| compound | space group | system | theory | result | measured |
|---|---|---|---|---|---|
| Fe3Co4Ga intermetallic | P-4m2 | - | r2SCAN | density 8.51 g/cm^3; energy above the lowest-energy combination of other phases 162 meV/atom; cohesive energy 4.55 eV/atom; D(E_F) 0.61 per eV per atom | - |
| Sc2SiSe | Cmcm | - | isotropic Eliashberg theory in r²SCAN | isotropic Eliashberg T_c (r2SCAN, SOC-corrected where applicable) 0.0 K | - |
| nickel antimony sulfide | P2_13 | - | r2SCAN | modulus of rigidity (G) 57 GPa; Young modulus 144 GPa | - |
| Ca3N2 | Ia-3 | (111) surface | r²SCAN+rVV10 | γ_surf 0.9 J/m2 | - |
| Ba6PtCu intermetallic | Amm2 | - | r2SCAN | density 4.79 g/cm^3; energy above the lowest-energy combination of other phases 78 meV/atom; cohesive energy 2.95 eV/atom; D(E_F) 0.95 per eV per atom | - |
| MgCdSe2 | Pna21 | - | r²SCAN+rVV10 | computed E_g (direct) 2.19 eV | - |
| CrTaO4 | C2/m | - | r²SCAN+U | computed band gap E_g 2.6 eV | CrTaO4 (alloy, P42/mnm): band gap 2.82 eV (UV-vis diffuse reflectance) |
| Rb2HgSnSe4 (rubidium mercury tin selenide) | I-42m | - | PBEsol-1/2 | difference between the minimum direct gap and the fundamental gap in PBEsol-1/2 0.02 eV | - |